- LaBi2Te2I5 (No. 6): HSE06+D3 calculated band-gap energy 1.74 eV
- Zr8P7 (No. 225), compare: mixture: PBEsol against the same mixture E(compound) − E(competing-phase mixture) in PBEsol 96 meV atom⁻¹
- OsIrAl2 (No. 225): r2SCAN meta-GGA r2SCAN plasma frequency 7.12 eV, r2SCAN resistivity of a square wire of width 8 nm at 300 K 12.2 μΩ-cm, phonon contribution to the resistivity at 77 K (Ziman formula, r2SCAN meta-GGA) 0.68 μΩ-cm, temperature coefficient of the phonon-limited resistivity at 300 K in r2SCAN 0.38 % per K, electron transport lifetime τ_tr at 300 K (Drude model, r2SCAN) 19.9 fs, ρ_max/ρ_min over crystal directions in r2SCAN 1
- ScSe (No. 194): linear response in PBEsol λ_ep 0.35
- Y3MgN (Pm-3m): r2SCAN meta-GGA minimum over directions of the r2SCAN phonon-limited resistivity ρ at 300 K 142.76 μΩ-cm, ρ_max/ρ_min over crystal directions in r2SCAN 1, phonon contribution to the resistivity at 77 K (Ziman formula, r2SCAN meta-GGA) 28.34 μΩ-cm, temperature coefficient of the phonon-limited resistivity at 300 K in r2SCAN 0.35 % per K, electron transport lifetime τ_tr at 300 K (Drude model, r2SCAN) 11.5 fs, r2SCAN plasma frequency 1.73 eV
- NH4F (P63mc): BSE on r2SCAN N K-edge linear dichroism 0.678 Mb, E_CBM − E_peak for the first N K-edge XANES peak (BSE) 0.7 eV
- Ta6BeSn2 (No. 189): r2SCAN meta-GGA magnetic moment 0.00 μB/atom
- Sr3SnI8 (No. 166): r2SCAN, of the electrons alone birefringence Δn 0.188, refractive index 1.993
- NaAlO2 (Pna21): r2SCAN meta-GGA mass per unit volume 2.77 g cm⁻³, decomposition energy ΔE_d (compound minus competing phases) -107 meV atom⁻¹, cohesive energy 5.40 eV atom⁻¹; vs measured: density 2.754 g/cm³ (orthorhombic)
- HfTaC2 (No. 129): r2SCAN+rVV10 ΔE_f -0.93 eV atom⁻¹
- Na4HgP2 (No. 166), temperature: 300: Boltzmann equation in PET-MAD (on a structure that the potential relaxed and DFT didn't) cutoff MFP giving half of the total lattice thermal conductivity at 300 K by the BTE with a machine-learned force field 24.9 nm
- SbOCl (No. 12): r2SCAN+rVV10 mass per unit volume 4.45 g cm⁻³, decomposition energy ΔE_d (compound minus competing phases) 8 meV atom⁻¹, cohesive energy 3.65 eV atom⁻¹; vs measured: SbOCl (P21/c): density 4.31 g/cm³
- GaSbO4 (No. 18), wavelength: 1064: crystal optics for second-harmonic generation (r2SCAN's bands, shifted to HSE06's gap) optical birefringence at 1064 nm 0.043, min. phase-matched λ_2ω 528 nm
- CaB2O4 (No. 82): r2SCAN meta-GGA volume 9.4 Å^3/atom; vs measured: CaB2O4 (Pccn): volume 10.35 Å³/atom (diffraction)
- AuReO4 (P3121): r2SCAN meta-GGA volume 17.9 Å^3/atom
- ZnAl2S4 (No. 160): r2SCAN+rVV10 ΔE_f -1.09 eV atom⁻¹
- RbBiO2 (No. 46): r2SCAN meta-GGA volume 23.4 Å^3/atom
- KBe4As3 (No. 123): r2SCAN meta-GGA ΔE_f -0.36 eV atom⁻¹
- CaMgGe2N4 (No. 82): HSE06 hybrid DFT calculated band-gap energy 3.60 eV
- NaZrO(BO3) (Pnma): r2SCAN meta-GGA volume 12.5 Å^3/atom
- LiAlSeS (No. 9): r2SCAN meta-GGA effective mass of electrons 0.42 m0
- CsBeAs (No. 74): r2SCAN meta-GGA mass per unit volume 4.00 g cm⁻³, decomposition energy ΔE_d (compound minus competing phases) 18 meV atom⁻¹, cohesive energy 3.01 eV atom⁻¹
- AgBiSCl2 (No. 63): r2SCAN meta-GGA effective mass of electrons 0.39 m0
- K2TiMoO6 (R3m): r2SCAN meta-GGA ΔE_f -2.54 eV atom⁻¹
- AgSbS2 (No. 227): an optimally tuned hybrid with spin-orbit coupling calculated band-gap energy 0.70 eV; vs measured: AgSbS2 (phase not stated): band gap 1.72 eV
- Zr3N4 (No. 166): r2SCAN+rVV10 magnetic moment 0.00 μB/atom
- KWO2N (No. 15): r2SCAN+rVV10 volume 17.9 Å^3/atom
- K2TiSi4O11 (No. 79): r2SCAN meta-GGA volume 13.8 Å^3/atom
- AuAlGeSe4 (No. 82): r2SCAN meta-GGA magnetic moment 0.00 μB/atom
- HfZrN2I2 (No. 25): r2SCAN+D4 ΔE_f -1.68 eV atom⁻¹
- BaCuCl (No. 129): r2SCAN meta-GGA ΔE_f -1.07 eV atom⁻¹
- Sc3Ru3BAs2 (No. 189): r2SCAN meta-GGA majority-minus-minority spin polarisation of the current 0.0 %